First-principles data

hafnium aluminum carbide Hf$_{5}$Al$_{2}$C$_{3}$ in R$\bar{3}$m, No. 166, point defect $\mathrm{B_{C}}$ (site 1 of 2), 11.1% B substitution by PBE -> unit-cell parameter a 3.294 angstrom, lattice parameter c 51.25 angstrom, ⟨d$_{NN}$⟩ (dopant site, 6-fold coordination) 2.331 angstrom, atomic volume change ΔΩ/Ω$_{0}$ 0.892 %
rock-salt TiN in Fm-3m, (001) surface, 14.6 Å film by LDA -> average distance from each atom to its closest neighbor 2.049 angstrom, slab thickness d between the centres of the outermost atoms 12.62 angstrom, shortest interatomic distance 1.965 angstrom
ordered W$_{0.75}$Mo$_{0.25}$Ge$_{0.25}$Si$_{1.75}$ in Cm, No. 8, neutral point defect $\mathrm{Mo_{W}}$ (site 1 of 3), 36-atom host supercell, chemical potentials taken from the elemental phases by PBEsol -> E$_{f}$ -0.51 eV
In$_{2}$NAs in R3m, No. 160, (11$\bar{2}$0) face, d$_{slab}$ = 5.8 Å by WC -> CBM depth below vacuum 4.49 eV
hafnium nickel antimonide HfNi$_{2}$Sb in P6$_{3}$/mmc, No. 194, (10$\bar{1}$0) face, d$_{slab}$ = 7.2 Å by r²SCAN -> electronic density of states near the Fermi level (within about 0.2 eV) 0.531 states/eV per atom
Bi$_{2}$Te$_{2}$S in R3m, No. 160 by PBE+D3(BJ) -> volume 30.5 Å³/atom [lab value: Bi2Te2S (R-3m): volume 32.48 Å³/atom (diffraction)]
Ga$_{3}$Te$_{2}$Se in C2/m, No. 12 by LDA -> conduction-band effective mass 0.21 m_0
ordered Sb$_{2}$Se$_{1.5}$Te$_{1.5}$ in Pm, No. 6 by MACE-MPA-0+D3(BJ) (machine-learned potential) -> bulk modulus 37 GPa
CdHgZnS3 in Imm2, (010) surface, 4.0 Å film by PBE+D3(BJ) (remark: doubtful: it includes the strain energy of another functional's geometry) -> surface formation energy 0.54 J/m²
ytterbium monotelluride (YbTe), (001)-oriented film, ≈12 Å thick, Yb → Pb substitution at the outermost Yb sites by r²SCAN (remark: 4f levels left out) -> CBM depth below vacuum 3.36 eV
tin lead selenide SnPb$_{3}$Se$_{4}$, freestanding sheet by MACE-MPA-0 (machine-learned potential) -> ΔE$_{mix}$ vs. isostructural 2D SnSe and 2D PbSe -2.325 meV per atom
MoAsF in R3m, No. 160 by PBE+D3(BJ) -> volume 16.0 Å³/atom
Mo$_{2}$WSn$_{6}$ intermetallic in C222, No. 21 by r²SCAN+rVV10 (remark: doubtful: it includes the strain energy of another functional's geometry) -> ΔE$_{f}$ 0.27 eV/atom
AlBN$_{2}$ in P3m1, No. 156, (11$\bar{2}$0) face, d$_{slab}$ = 5.7 Å by WC -> valence band maximum below the vacuum level 5.12 eV
NiAs-type CrTe in P63/mmc, (10-10) surface, 14.0 Å film by PBEsol -> average distance from each atom to its closest neighbor 2.775 angstrom, slab thickness d between the centres of the outermost atoms 12.93 angstrom, shortest interatomic distance 2.766 angstrom
manganese mercury telluride MnHgTe$_{2}$ in R3m, No. 160, (11$\bar{2}$0) face, d$_{slab}$ = 4.5 Å by PBEsol (remark: not the ground state) -> surface formation energy 0.26 J/m²
3R-calcium disilicide, (11$\bar{2}$0) face, d$_{slab}$ = 5.7 Å by WC -> electronic density of states near the Fermi level (within about 0.2 eV) 0.459 states/eV per atom
antifluorite disodium oxide, (111) face, d$_{slab}$ = 12.8 Å by PBE -> surface formation energy 0.38 J/m²
SrIn2P2 in P63/mmc, (11-20) surface, 4.1 Å film by PBE -> CBM depth below vacuum 2.70 eV
cobalt metal (Co) in Fm$\bar{3}$m, No. 225 by PBEsol -> volume 10.4 Å³/atom [lab value: volume 11.13 Å³/atom (291 K, diffraction)]
D023 ZrAl3 in I4/mmm, neutral C interstitial, 40-atom cell by PBEsol -> electronic density of states near the Fermi level (within about 0.4 eV) 0.283 states/eV per atom
PbSnSe2 in Pmm2 by r²SCAN -> calculated band gap 0.00 eV
TiCoGa$_{5}$ intermetallic in P4/mmm, No. 123, neutral point defect $\mathrm{Ga_{i}}$, 28-atom host supercell, chemical potentials taken from the elemental phases by PET-OMat-S (machine-learned potential) -> E$_{f}$ 2.26 eV
ordered ZnSe$_{0.5}$Te$_{0.5}$ in P3m1, No. 156, (11$\bar{2}$0) face, d$_{slab}$ = 4.1 Å by RPBE -> CBM depth below vacuum 2.74 eV
Cu2InAlO4 in R-3m, (11-20) surface, 4.6 Å film by PBEsol -> valence band maximum below the vacuum level 4.58 eV
ordered W$_{0.5}$Mo$_{0.5}$S$_{0.75}$Se$_{1.25}$ in P3m1, No. 156, neutral point defect $\mathrm{V_{S}}$ (site 3 of 3), calculated in a cell of 36 atoms by PBE -> calculated maximum bandgap in the neighbourhood of the Fermi energy 0.259 eV, calculated gap between the highest occupied and lowest unoccupied levels 0.041 eV
TaMoS2Se2 in P-6m2, P substituting for S, 1 in 8 by r²SCAN+D3(BJ) -> electronic density of states near the Fermi level (within about 0.4 eV) 0.397 states/eV per atom
ZrCoBi in F-43m by PBE -> calculated band gap 1.02 eV
L11 CoPt in R$\bar{3}$m, No. 166, (11$\bar{2}$0) face, d$_{slab}$ = 9.3 Å by LDA -> magnetic moment per atom 1.08 μB/atom
ordered Ta$_{0.5}$Nb$_{0.5}$P in Pc, No. 7, (010) face, d$_{slab}$ = 4.7 Å by PBE (remark: doubtful: it includes the strain energy of another functional's geometry) -> surface formation energy 2.03 J/m²
calcium manganese silicide CaMnSi in P4/nmm, No. 129, (100) face, d$_{slab}$ = 7.9 Å by RPBE -> magnetic moment per atom 0.73 μB/atom
GaAlNP in R3m, No. 160, (11$\bar{2}$0) face, d$_{slab}$ = 5.3 Å by LDA -> calculated minimum direct band gap 0.722 eV